compound  symmetry  system  observed  functional  remark  result
InGaAlAs3  P3m1  -1.5% biaxial strain in the (0001) plane  -  GGA-PBE  -  volume 25.0 Å³ per atom
ordered W$_{0.5}$Mo$_{0.5}$Se$_2$  P$\bar{6}$m2  +1% (0001) biaxial strain  -  GFN1-xTB (tight binding)  -  volume 19.7 Å³ per atom
YBi$_2$O$_4$Cl  P4/mmm  -  -  DFT-LDA  -  electron effective mass 0.26 electron masses
LaNdB$_4$C$_4$  P4/m  -  -  GGA-PBEsol  -  magnetic moment 0.34 μB per atom
MnCr2S4  C2/m  -  MnCr2S4 (Fd-3m): saturation moment per atom 0.1757 μB (single crystal, 1.8 K, SQUID magnetometry)  GGA-PBEsol  -  magnetic moment 0.15 μB per atom
Sb$_2$SSeI$_2$  Pmn2$_1$  uniaxial strain ∥ [010]: +2.4%  -  PBE+D3(BJ)  -  lattice constant a 4.074 Å; lattice constant b 8.755 Å; lattice constant c 10.19 Å; density 5.561 g/cm³; mean distance to the nearest neighbour 2.761 Å; shortest distance from S to its first shell of neighbours 2.505 Å
PbBaZr$_2$O$_6$  P4/mmm  uniaxial strain ∥ [100]: +2%  -  GGA-PBEsol  -  calculated smallest direct gap 3.374 eV
Ti$_3$V$_2$N$_5$  R$\bar{3}$m  uniaxial strain ∥ [0001]: +2%  -  r²SCAN  -  volume 9.3 Å³ per atom
TaTiO4  Cmmm  -  -  PET-OMat-S (machine-learned potential)  -  volume 11.5 Å³ per atom
NbSn$_3$S$_8$  P$\bar{6}$m2  -  -  PBE+D3(BJ)  doubtful  density of states within about 0.4 eV of the Fermi level 0.303 states/eV per atom
MoRuSi  F-43m  on the lattice of MoCoSi  -  GGA-PBEsol  -  density of states within about 0.2 eV of the Fermi level 0.160 states/eV per atom; mean Fermi velocity 4.522 10⁵ m/s; shear modulus (Hill average) 92.76 GPa; Young's modulus (Hill average) 258.4 GPa; elastic constant C11 494.0 GPa; elastic constant C12 357.0 GPa
β-Sb2Te3  C2/m  at 4 GPa  Sb2Te3 (R-3m) at ambient pressure: volume 31.97 Å³/atom (302 K, diffraction)  DFT-LDA  -  volume 28.4 Å³ per atom
sinoite (Si$_2$N$_2$O)  -  -1% (100) biaxial strain  unstrained Si2N2O (Cmc21): volume 11.81 Å³/atom (diffraction)  MACE-MPA-0 (machine-learned potential)  -  volume 12.0 Å³ per atom
ordered Ge$_{0.5}$Si$_{0.5}$O$_2$  P2  -  -  HSE06@PBE  -  calculated band gap 6.22 eV
CdI$_2$  -  ultrathin sheet, -1% in-plane biaxial strain  -  r²SCAN  -  electron effective mass 0.47 electron masses
ZrTi$_2$N$_3$  P$\bar{3}$m1  ordered P$\bar{3}$m1 structure with 17% unlike-atom pairs  -  optB86b-vdW  doubtful: it includes the strain energy of another functional's geometry  energy relative to the P-3m1 order with 33% unlike pairs 1.245 meV/atom
wurtzite MgTe  P63mc  +3% uniaxial strain along [1-100]  unstrained MgTe (P63mc): a = 4.54, c = 7.395 Å; unstrained MgTe (wurtzite, P63mc): density 3.86 g/cm³ (calculated density)  GGA-PBEsol  -  lattice constant a 4.651 Å; lattice constant c 7.350 Å; density 3.744 g/cm³; mean distance to the nearest neighbour 2.794 Å; shortest distance from Mg to its first shell of neighbours 2.794 Å; longest distance from Mg to its first shell of neighbours 2.810 Å
rock-salt ScN  Fm-3m  +2% biaxial strain in the (001) plane  unstrained ScN (rock-salt, Fm-3m): smallest direct gap 2.1 eV  HSE  -  calculated smallest direct gap 2.020 eV
ZrNBr  -  sheet, +1% biaxial strain in its plane  -  HSE06@PBE  -  electron affinity 4.00 eV
In$_2$Ga$_3$SbAs$_4$  R3m  -  -  SevenNet-l3i5+D3(BJ) (machine-learned potential)  -  formation energy -0.17 eV per atom
alpha-Sn$_2$P$_2$O$_7$  -  -0.5% (001) biaxial strain  -  HSE06@PBE  -  calculated smallest direct gap 4.307 eV
ordered AlAs$_{0.75}$Sb$_{0.25}$  Amm2  in the Ga$_4$As$_3$Sb lattice  -  GFN1-xTB (tight binding)  -  bulk modulus 36 GPa
cubic ReO$_3$  Pm$\bar{3}$m  at a pressure of 5 GPa  ReO3 (Pm-3m) at ambient pressure: plasma energy 5.5 eV  GGA-PBEsol  -  Drude plasma energy (mean over directions) 5.813 eV; resistivity times mean free path, ρλ (mean over directions) 13.01 10⁻¹⁶ Ω m²
LuNi$_4$Sn  F$\bar{4}$3m  +1% (001) biaxial strain  -  GGA-PBE  -  density of states within about 0.2 eV of the Fermi level 0.843 states/eV per atom